When selenium-site tellurium in ordered PbCdS1.5Se0.5 (R-3m) (1 out of 4) is calculated with HSE06, the computed largest energy gap near the Fermi level is 1.103 eV and the computed HOMO-LUMO energy gap ΔEHL is 1.103 eV.
We ran HSE06 on As substituting for Ge in InGeO3 (P-31m) (1 in 6) and found that its computed largest energy gap near the Fermi level is 2.045 eV and its computed HOMO-LUMO energy gap ΔEHL is 0.000 eV.
We ran HSE06 on a neutral vacant sulfur site (next to 2 Cd and 2 Mg) in ordered Mg0.25Cd0.75S0.5Se0.5 (Amm2) (supercell of 32 atoms) and found that its computed largest energy gap near the Fermi level is 2.137 eV and its computed HOMO-LUMO energy gap ΔEHL is 2.137 eV.
When PbBi3Fe3TiO12 (P1) is calculated with r²SCAN (remark: not the ground state), the computed largest energy gap near the Fermi level is 1.246 eV and the computed HOMO-LUMO energy gap ΔEHL is 1.246 eV.
We ran PBEsol on a neutral vacant fluorine site (site 1 of 3) in cesium tin fluoride (Pnma) (supercell of 40 atoms) (remark: doubtful: the moment doesn't fit the electron count, so bands are partly filled on this k-mesh) and found that its computed largest energy gap near the Fermi level is 2.372 eV and its computed HOMO-LUMO energy gap ΔEHL is 0.000 eV.
We ran HSE06 on a neutral manganese-on-sodium antisite (site 1 of 3) in Na2MnSiSe4 (P-4) (supercell of 32 atoms) (remark: doubtful: the moment doesn't fit the electron count, so bands are partly filled on this k-mesh) and found that its computed largest energy gap near the Fermi level is 2.455 eV, its computed HOMO-LUMO energy gap ΔEHL is 0.000 eV, its net spin magnetic moment per cell is 4.25 μB and its highest spin moment of any atom is 4.478 μB.
We ran HSE06 on a neutral O vacancy (5-fold site) in Sr2HfPtO6 (C2/m) (30-atom cell) and found that its computed largest energy gap near the Fermi level is 3.345 eV and its computed HOMO-LUMO energy gap ΔEHL is 3.345 eV.
We ran r²SCAN on a neutral vacant molybdenum site in La2MoO6 (P21/c) (supercell of 36 atoms) and found that its computed largest energy gap near the Fermi level is 1.113 eV and its computed HOMO-LUMO energy gap ΔEHL is 1.113 eV. Experiment gives undoped La2MoO6 (I-42m) a band gap of 3.65 eV (powder, absorption edge from reflection spectrum).
We ran PBEsol+D3(BJ) on ordered Sn0.2Si0.8C (P3m1) and found that its computed largest energy gap near the Fermi level is 0.883 eV and its computed HOMO-LUMO energy gap ΔEHL is 0.883 eV.
We ran DD-r2SCANH on a neutral In vacancy (site 2 of 2) in In3AlP4 (I-42m) (32-atom cell) and found that its computed largest energy gap near the Fermi level is 1.408 eV and its computed HOMO-LUMO energy gap ΔEHL is 0.000 eV. Measurements on In3AlP4 (alloy, P63mc) find a band gap of 2.05 eV (nanostructure, 300 K, cathodoluminescence).
We ran HSE06 on a neutral cadmium self-interstitial in Cd4OF6 (P42/nmc) (supercell of 44 atoms) and found that its computed largest energy gap near the Fermi level is 2.859 eV and its computed HOMO-LUMO energy gap ΔEHL is 0.642 eV.
When oxygen-site carbon in scheelite-type lutetium orthovanadate (I41/a) (1 out of 16) is calculated with EV93, the computed largest energy gap near the Fermi level is 0.727 eV and the computed HOMO-LUMO energy gap ΔEHL is 0.727 eV. Experimentally, LuVO4 (I41/amd) has an optical gap of 3.76 eV (at an unstated temperature, by optical absorption, on a single crystal).
We ran HSE06 on rubidium-site barium in Rb2NiCl5 (I4mm) (1 out of 8) and found that its computed largest energy gap near the Fermi level is 0.940 eV, its computed HOMO-LUMO energy gap ΔEHL is 0.228 eV, its net spin magnetic moment per cell is 5 μB and its highest spin moment of any atom is 1.483 μB.
When a neutral Se vacancy (site 3 of 4) in PbCd5Se6 (R3) (24-atom cell) is calculated with DSH+SOC, the computed largest energy gap near the Fermi level is 1.551 eV and the computed HOMO-LUMO energy gap ΔEHL is 1.551 eV.
We ran HSE06 on a neutral vacant oxygen site (site 1 of 3) in ordered Ba0.5Sr0.5Ga2O4 (Imm2) (supercell of 28 atoms) and found that its computed largest energy gap near the Fermi level is 4.094 eV and its computed HOMO-LUMO energy gap ΔEHL is 4.094 eV.
When bismuth-site tin in BiSF (Pnma) (1 out of 8) is calculated with HISS, the computed largest energy gap near the Fermi level is 1.048 eV, the computed HOMO-LUMO energy gap ΔEHL is 0.870 eV, the net spin magnetic moment per cell is 1 μB and the highest spin moment of any atom is 0.215 μB.
We ran HSE06 on oxygen-site silicon in cubic strontium titanium oxide (1 out of 24) (remark: doubtful) and found that its computed largest energy gap near the Fermi level is 1.292 eV. Experiment gives undoped SrTiO3 (perovskite, Pm-3m) a band gap of 3.3 eV.
When a neutral selenium-on-tin antisite in ordered Sn0.5Ge0.5Se2 (Pc) (supercell of 36 atoms) is calculated with DD-r2SCANH, the computed largest energy gap near the Fermi level is 2.204 eV and the computed HOMO-LUMO energy gap ΔEHL is 2.204 eV.
When SnGe5Te6 (Pm) is calculated with HSE06, the computed largest energy gap near the Fermi level is 0.714 eV and the computed HOMO-LUMO energy gap ΔEHL is 0.714 eV.
We ran HSE06+D3(BJ) on a neutral vacant aluminum site in VAl2Cl8 (C2/c) (supercell of 44 atoms) (remark: doubtful) and found that its computed largest energy gap near the Fermi level is 1.631 eV.
When P substituting for O (site 1 of 2) in Mg2ScNbO6 (R3) (1 in 24) is calculated with DD-r2SCANH, the computed largest energy gap near the Fermi level is 2.900 eV, the computed HOMO-LUMO energy gap ΔEHL is 2.900 eV, the net spin magnetic moment per cell is 1 μB and the highest spin moment of any atom is 0.460 μB.
When oxygen-site nitrogen (site 2 of 4) in Sc2ZnO4 (R3m) (1 out of 16) is calculated with LDA, the computed largest energy gap near the Fermi level is 3.063 eV and the computed HOMO-LUMO energy gap ΔEHL is 0.000 eV.
We ran HSE06 on osmium-site tantalum in double perovskite Ca2FeOsO6 (P21/c) (1 out of 4) (remark: doubtful) and found that its computed largest energy gap near the Fermi level is 2.296 eV, its computed HOMO-LUMO energy gap ΔEHL is 2.296 eV, its net spin magnetic moment per cell is 11 μB and its highest spin moment of any atom is 4.182 μB. Measurements on undoped Ca2FeOsO6 (P21/c) find a band gap of 1.2 eV.
When Fr3TeSe (P3) is calculated with DD-r2SCANH, the computed largest energy gap near the Fermi level is 2.727 eV and the computed HOMO-LUMO energy gap ΔEHL is 2.727 eV.